Calculations on Co23B6 [#225] with r²SCAN yield a maximum on-site magnetic moment of 2.23 μ_B, a magnetic polarization J of 1.45 T, a Fermi-level spin polarization magnitude of 53 % and an E(lowest non-FM order) − E(FM) of 23 meV per magnetic atom.
Calculations on the (110) In2SnSe surface [#122] with r2SCAN+rVV10 yield a VBM depth below vacuum of 4.74 eV.
Calculations on the (010) RhSnS surface [#14] with r2SCAN+rVV10 yield a γ_surf of 1.35 J/m2.
Calculations on the (001) ThIr2Si2 surface [#129] with r²SCAN yield a γ_surf of 1.88 J/m2.
Calculations on ZnInPSe [#160] with r2SCAN+rVV10 yield a B0 of 68 GPa.
With r2SCAN+rVV10, we obtain for Pb2Sn2SbP2 [#166] a crystal density of 7.53 g cm⁻³, a cohesive energy (E_coh) of 3.27 eV per atom and a Fermi-level density of states of 0.291 per eV per atom.
Calculations on Ni4SnGe3 [#11] with r²SCAN yield a B0 of 136 GPa.
Calculations on SiTeS [P21/c] with r2SCAN+D4 yield a magnetic moment of 0.00 μ_B/atom.
With G0W0 with the Bethe-Salpeter equation (from r2SCAN), we obtain for Ba2Sc2O5 [Pbam] (remark: estimated for the indirect exciton, with the direct one at 4.04 eV) a theoretical optical bandgap at the G0W0/BSE level of 3.91 eV.
With r2SCAN+U, we obtain for Cu2CoO4 [Fd-3m] a B0 of 185 GPa.
Calculations on PdCd [P4/mmm] with r²SCAN yield a volume per atom of 16.9 A^3/atom. In the lab, PdCd (P4/mmm) shows a volume of 16.64 Å³/atom (diffraction).
With r2SCAN+rVV10, we obtain for La5AuTe4 [I4/mmm] a magnetic moment of 0.00 μ_B/atom.
Calculations on BeHgSi2P4 [I-4] with HSE06 yield a formation energy of -0.26 eV per atom.
Calculations on full-Heusler Fe2VGa with LDA yield a magnetic moment of 0.00 μ_B/atom.
Calculations on the (010) wurtz-stannite Ag2CdSiS4 surface (atoms: as cut) with r2SCAN+rVV10 yield an ionization potential (semilocal DFT) of 5.13 eV and an E_vac − E_CBM (semilocal DFT) of 3.63 eV.
With r²SCAN, we obtain for Mo3Fe3C [Fd-3m] a rigidity modulus of 114 GPa and an E-modulus of 294 GPa.
With HSE06, we obtain for Zn2TaN3 [#186] a theoretical lowest direct bandgap of 3.59 eV.
Calculations on IrCu3 [R-3m] with r²SCAN yield a formation energy of 0.05 eV per atom.
Calculations on scheelite scandium vanadate with HSE06 yield a theoretical band gap of 3.98 eV. As measured, ScVO4 (I41/amd) has an optical gap of 3.49 eV (77 K, lowest band of the luminescence excitation spectrum).
With vdW-DF-cx, we obtain for Bi2Sn2S5 [P-3m1] an equilibrium crystal shape (ECS) elongation of 1, an equilibrium morphology flatness of 2.52, a dominant facet family's share of the equilibrium crystal shape (ECS) area of 51 %, an area-averaged γ of the equilibrium crystal shape (ECS) of 0.25 J/m2, a formation energy ΔEf for a 5 nm crystallite of -0.370 eV per atom and a sphericity of the equilibrium crystal shape of 0.74.
Calculations on a (10-14)-oriented surface of rhodochrosite (manganese carbonate) with r2SCAN+U+rVV10 yield a VBM depth below vacuum of 6.12 eV.
Calculations on the (112) surface of SmMn2Ge2 [I4/mmm] with r²SCAN yield a γ_surf of 1.27 J/m2.
With r2SCAN+rVV10, we obtain for Hg3CdS4 [#121] a magnetic moment of 0.00 μ_B/atom.
Calculations on double perovskite Ba2ZnMoO6 with r2SCAN+rVV10 yield a rigidity modulus of 67 GPa and an E-modulus of 175 GPa.
With HSE06, we obtain for GeAs2Se4 [R-3m] a theoretical band gap of 0.84 eV.
With r²SCAN, we obtain for Cr3Ni [#65] a crystal density of 7.24 g cm⁻³, a decomposition energy (negative if stable) of 68 meV atom⁻¹, a cohesive energy (E_coh) of 3.71 eV per atom and a Fermi-level density of states of 0.68 per eV per atom.
With r²SCAN, we obtain for α-germanium telluride [#160] an electron density-of-states effective mass of 0.48 mₑ, a hole density-of-states effective mass of 0.84 mₑ, a smallest splitting between the lowest and next conduction bands near the conduction band minimum of 0.23 eV, an electron effective mass in the lightest direction of 0.09 mₑ, a heaviest principal electron mass of 0.29 mₑ and an energy of the lowest opposite-spin conduction state above the conduction band minimum of 0.00 eV.
With r2SCAN+U, we obtain for MgIn11W12O48 [#38] a B0 of 207 GPa.
With r²SCAN, we obtain for KBiTe2 [R-3m] a crystal density of 5.61 g cm⁻³, a decomposition energy (negative if stable) of -54 meV atom⁻¹ and a cohesive energy (E_coh) of 2.65 eV per atom.
With r²SCAN, we obtain for LaNiGa [#62] a volume per atom of 19.6 A^3/atom. Experimentally, LaNiGa (P21/c) has a volume of 20.64 Å³/atom (diffraction).
With HSE06, we obtain for LuAg4Ir3(SO4)8 [#12] a theoretical band gap of 3.55 eV.
Calculations on Nd4Ga2O9 [#14] with r²SCAN (remark: 4f moments left out) yield a magnetic moment of 0.00 μ_B/atom.